Simulation summary

TASK predicts that Ru4Pd4Ni (I4/mmm) has a power reflection coefficient at 589 nm of 77.71 %, a real refractive index (589 nm) of 2.765, an absorption index k at 589 nm of 5.954, a real refractive index (193 nm) of 0.857 and an absorption index k at 193 nm of 2.191.

LDA predicts that B1 lanthanum mononitride (at 6 GPa) has a theoretical energy band gap of 0.0 eV.

GLLB-SC gives Zr3GeO8 (I-42m) (at 4.5 GPa) (remark: doubtful) a m_e* of 1.36 m0.

In the lab, unstrained InS (Pnnm) shows a band gap of 1.9 eV (single crystal, 300 K, optical measurements). r²SCAN gives indium(II) sulfide (Pnnm) (+3.38% shear strain between [010] and [100]) a theoretical energy band gap of 1.8 eV.